First-principles data

compound; space group; case; method; remark; result; experiment
InGa5P5As; P3m1; +1% uniaxial strain along [0001]; DFT-PBE; doubtful; mean clamped-ion dielectric constant 11.61; -
Al5CoMoTi; P4/mmm; ε_[100] = +1.5%, uniaxial; DFT (LDA); -; atomic volume 14.0 Å³/atom; -
lithium metatantalate (LiTaO3); Pnma; -; DFT-r2SCAN; doubtful; hole conductivity effective mass (directional harmonic mean) 2.749 m0; -
Cu7LiO4; P2/m; -; DFT-PBEsol; -; hole conductivity effective mass (directional harmonic mean) 0.441 m0; -
FeCo3; P4/mmm; -; DFT-PBEsol; -; E_f 0.03 eV atom⁻¹; -
molybdenum sulfoselenide (MoSeS); C2/m; -; r²SCAN+D3(BJ); -; hole conductivity effective mass (directional harmonic mean) 0.832 m0; -
Mg2Li; P-3m1; ε_[11-20] = +1.5%, uniaxial; PET-OMat-S (machine-learned potential); -; "strain energy per atom 0.463 meV per atom; uniaxial stress σ (positive in tension) 0.442 GPa"; -
NdAlGe; I41md; -; DFT (LDA); -; atomic volume 21.1 Å³/atom; -
InLaSb; I41md; -; DFT-PBE; -; atomic volume 31.6 Å³/atom; -
NiCo5Pd2; P3m1; -3% biaxial strain in the (0001) plane; DFT-r2SCAN; -; net spin moment 1.26 μB/atom; -
AlIn3NSb3; Pmm2; (001) plane strained biaxially by -0.5%; PET-OMat-S (machine-learned potential); -; atomic volume 28.6 Å³/atom; -
RuCo2PdSi8; Pmmm; -; DFT-PBEsol; -; d_max from Si to its first coordination shell 2.695 Å; -
RbInS2; I4/mcm; -; WC; -; calculated minimum vertical band gap 2.125 eV; -
Zr2WMo3N6; P3m1; +1% biaxial strain in the (11-20) plane; DFT-r2SCAN; -; "cell parameter a 2.936 Å; cell length c 17.60 Å; mass density 9.410 g cm⁻³; average nearest-neighbor distance 2.202 Å; minimum distance from N to its nearest neighbors 2.170 Å; d_max from N to its first coordination shell 2.348 Å"; -
Pd2GeSi; P4/mmm; -; PET-OMat-S (machine-learned potential); without LO-TO splitting; ω_max(Γ) 281 cm⁻¹; -
zinc silicon nitride (ZnSiN2); P3m1; -; optB88-vdW; -; conduction-band effective mass 0.22 m0; -
InAlCdTe4; I-4; at 3 GPa; HSE06@PBE; -; calculated minimum vertical band gap 1.639 eV; -
Mo2Se3Te; P3m1; +1% biaxial strain in the (0001) plane, other dimensions held; PBE+D3(BJ); doubtful; static dielectric constant 16.3; -
C14 Laves phase Fe2Ti; P63/mmc; ε_[11-20] = +3%, uniaxial; WC; -; "near-Fermi-level density of states (DOS, window half-width ≈ 0.4 eV) 1.294 states/eV per atom; near-EF spin polarization -10.36 %; maximum spin magnetic moment on a single atom 1.077 μ_B"; Fe2Ti (P63/mmc): ordered moment = 1.4 μB (for Fe, the largest, on the 6h site, at 4 K)
InGa3Se3S; P3m1; +2.4% biaxial strain in the (0001) plane, other dimensions held; DFT (LDA); -; calculated band gap 0.15 eV; -
CsCl-type titanium monoaluminide; -; -; DFT-r2SCAN; -; E_f -0.31 eV atom⁻¹; TiAl (P4/mmm): formation enthalpy = -73 kJ/mol
Sn2BiTaO6; I4/m; -; DFT (LDA); -; "mass density 8.497 g cm⁻³; average nearest-neighbor distance 2.113 Å; cell parameter a 5.777 Å; cell length c 8.470 Å; mean distance between the tin site and the 8 closest atoms 2.710 Å"; -
LaLuO3; P3m1; +2.4% biaxial strain in the (0001) plane; HSE06@PBE; -; calculated minimum vertical band gap 5.917 eV; LaLuO3 (Pnma): optical gap = 5.6 eV (at an unstated temperature, on a single crystal)
Pt2NCl; P-4m2; (001) plane strained biaxially by +0.8%; DFT-PBE; -; atomic volume 15.9 Å³/atom; -
elemental silicon (Si); -; at 1.5 GPa; PET-OMAD-S (machine-learned potential); -; "G_Hill 50.78 GPa; Young's modulus (Voigt–Reuss–Hill average) 129.2 GPa; C11 143.7 GPa; C12 69.73 GPa; C44 62.82 GPa; Poisson's ratio from the Hill-averaged bulk and shear moduli 0.272"; "Si (Fd-3m) at ambient pressure: shear modulus = 68.1 GPa (Voigt average of single-crystal constants), C44 = 80 GPa (single crystal, 300 K), Poisson's ratio = 0.27 (298 K); Si (cubic, Fd-3m) at ambient pressure: C11 = 166 GPa (single crystal, 298 K), C12 = 64 GPa (single crystal, 298 K); Si (diamond, Fd-3m) at ambient pressure: Young's modulus = 160 GPa"
BiSbTe3; P2/m; -; PBE+D3(BJ); -; E_f -0.17 eV atom⁻¹; -
NiScLaO4; I4mm; at 4 GPa; DFT-PBE; -; net spin moment 0.07 μB/atom; -
silicon(IV) oxide (SiO2); Pna21; (001) plane strained biaxially by -3%; vdW-DF2; -; conduction-band effective mass 0.54 m0; SiO2 (amorphous): electron mass = 0.5 m_e (film, tunnelling effective mass, thermally grown thin oxide, Fowler-Nordheim tunnelling)
Ni2CoB3; Cmcm; -; PET-OMat-S (machine-learned potential); -; "G_Hill 115.3 GPa; Young's modulus (Voigt–Reuss–Hill average) 302.8 GPa; E − E(Amm2 ordering) -1.437 meV per atom; Poisson's ratio from the Hill-averaged bulk and shear moduli 0.313; longitudinal wave velocity of the polycrystalline aggregate 7.632 km s⁻¹; polycrystalline shear wave velocity 3.983 km s⁻¹"; -
dicesium telluride (Cs2Te); P63/mmc; -; PBE+D3; -; E_f -1.03 eV atom⁻¹; Cs2Te (Pnma): formation enthalpy = -363 kJ/mol (at 298.15 K, by solution calorimetry)
MoTiK2S6; P4/mmm; at 6 GPa; DFT-PBE; -; near-Fermi-level density of states (DOS, window half-width ≈ 0.2 eV) 0.498 states/eV per atom; -
Mo2W2Se5Te3; P3m1; ε_[11-20] = -3%, uniaxial; rev-vdW-DF2; doubtful: the gap is so narrow that the bands may be inverted; conduction-band effective mass 0.63 m0; -